Computed values

Na$_{2}$AgCl$_{3}$ (001) surface in Immm, t$_{film}$ = 11.7 Å / r2SCAN meta-GGA / CBM depth below vacuum 2.09 eV
Ti2CoIn in C2/m / r2SCAN meta-GGA / cell parameter a 12.54 Å / unit-cell edge length b 3.094 Å / c-axis lattice parameter 6.933 Å / density 6.702 g/cm³ / mean NN distance 2.450 Å / angle β between the conventional lattice vectors a and c 96.84 degrees
SrB$_{4}$O$_{7}$ in Pmn2$_{1}$, $\mathrm{Ge_{B}}$ (site 2 of 2), 1 out of 16 / HSE06 hybrid DFT / cell parameter a 10.96 Å / unit-cell edge length b 4.438 Å / c-axis lattice parameter 4.291 Å / mean dopant-site bond length (CN = 4) 1.847 Å / per-atom volume change ΔV/V$_{0}$ 3.935 %
YInZnS$_{3}$ in Cmcm, neutral $\mathrm{Y_{Zn}}$, 36-atom host supercell / r2SCAN meta-GGA (remark: doubtful: two programs disagree under PBEsol) / net spin magnetization integrated over the cell 1 μB
Zn$_{2}$Pt$_{3}$Si in R$\bar{3}$m / r2SCAN meta-GGA / volume per atom 15.4 Å^3/atom
SrZn$_{2}$P$_{2}$ (101) surface in I4/mmm, t$_{film}$ = 11.2 Å / r²SCAN+D4 / ionization potential 4.85 eV; vs experiment: SrZn2P2 (P-3m1): ionisation energy 5 eV (powder, photoelectron yield spectroscopy)
Zr$_{4}$Ag in I4/mmm, $\mathrm{Au_{Ag}}$, 1 out of 5 / PET-MAD-S 1.6 (machine-learned potential) / energy of substitution -1.07 eV
Fe2CoNi3 in Cmmm / MACE-MPA-0 (machine-learned potential) / bulk modulus B 192 GPa
LaRuFeP$_{2}$ in I$\bar{4}$m2 / MACE-MPA-0 (machine-learned potential) (remark: without LO-TO splitting) / highest Γ-point phonon frequency 364 1/cm
CrPSe$_{4}$ in P$\bar{1}$, neutral $\mathrm{Li_{i}}$, 36-atom host supercell / TASK / net spin magnetization integrated over the cell 19 μB / largest local spin magnetic moment μ$_{spin}$ 3.677 μB
BaLuCuS$_{3}$ in Cmcm / r2SCAN meta-GGA / strong-absorption edge at α = 10 × 10⁴ cm⁻¹ 3.392 eV / 589 nm reflectivity 22.50 % / index of refraction n for 589 nm light 2.804 / k at 589 nm 0.056 / index of refraction n for 193 nm light 2.410 / k at 193 nm 1.476
HgZn3SSe3 in Cm, (010) surface, 10.0 Å film / DFT (PBEsol) / CBM depth below vacuum 4.28 eV